DFT results

[r2SCAN+rVV10] PbSn7Te8 (space group Pmmm): mean atomic volume = 32 Å³/atom
[r²SCAN] SrB5C2N3 (space group No. 63): total magnetic moment per atom = 0.0 Bohr magnetons per atom
[r²SCAN] Be2GeSiN4 (space group No. 82), (110) surface plane: surface formation energy = 2.5 J m⁻²
[r²SCAN] SrCu2HfO4 (space group No. 13): mean atomic volume = 15 Å³/atom
[HSE] SrBe4SnO7 (space group No. 186): calculated minimum direct band gap = 6.28 eV, calculated energy gap including spin-orbit interaction = 6.28 eV
[r²SCAN] VGe2 (vanadium digermanide) (space group No. 139): calculated Eg = 0.0 eV
[r²SCAN] LaGaSn (space group No. 156): theoretical density = 6.68 g/cm3, energy relative to the most stable decomposition products = -24 meV atom⁻¹, crystal binding energy relative to isolated atoms = 4.16 eV atom⁻¹, DOS at EF = 0.04 per eV per atom
[r2SCAN+rVV10] hexagonal magnesium boron nitride: mean atomic volume = 12 Å³/atom [experimental value: volume = 12.46 Å³/atom (diffraction)]